crystal, symmetry, system, lab value, functional, remark, result
orthorhombic carbon bisulfide, "Pbcn, No. 60", -, -, PBEsol+D3, -, computed smallest direct gap 3.297 eV
LaTaO4, I41/a, at 15 GPa, -, r²SCAN, -, lattice constant a 5.271 Å; lattice constant c 10.97 Å; density 8.370 g/cm³; mean distance to the nearest neighbour 1.960 Å; shortest distance from La to its first shell of neighbours 2.412 Å; longest distance from La to its first shell of neighbours 2.418 Å
cubic dimagnesium iron hexahydride, "Fm-3m, No. 225", -, volume 7.38 Å³/atom (diffraction), PBEsol, -, volume 7.1 Å³/atom
monoclinic CH7P7S4, "Pc, No. 7", -, -, rVV10, without LO-TO splitting, top optical phonon 2324 cm-1